1. yttrium aluminum garnet (Y₃Al₅O₁₂): G0W0 with the Bethe-Salpeter equation (from r2SCAN) calculated optical bandgap at the G0W0/BSE level 6.65 eV, lowest direct excitonic transition energy from G₀W₀ and the Bethe–Salpeter equation 6.65 eV, calculated exciton binding energy E_b accounted for in the optical band gap 0.79 eV; vs experiment: optical gap = 6.5 eV (295 K, absorption onset)
2. scheelite-type hafnium germanate: r2SCAN+rVV10 shear elastic modulus 106 GPa, tensile modulus 278 GPa
3. orthorhombic HfFeAl (No. 38): r2SCAN (remark: the magnetic order is undecided) maximum on-site magnetic moment 2.42 Bohr magnetons, saturation magnetization 0.00 T, magnitude of the spin polarization at the Fermi level 0.00 %, energy gain of the FM state over the most stable alternative spin configuration -8 meV per magnetic atom
4. V2Ni9Cu (P4/mmm): r2SCAN maximum on-site magnetic moment 0.31 Bohr magnetons, saturation magnetization 0.04 T, magnitude of the spin polarization at the Fermi level 53 %, energy gain of the FM state over the most stable alternative spin configuration 6 meV per magnetic atom